Computed values

As measured, KTaO3 (Pm-3m) has a highest zone-centre phonon of 546 cm⁻¹ (single crystal, 300 K, hyper-Raman scattering). Within PET-OMAD-S (machine-learned potential), KTaO3 (Pm-3m) (started as P4mm) (remark: without LO-TO splitting) is found to have a highest optical phonon frequency at Γ of 525 cm⁻¹.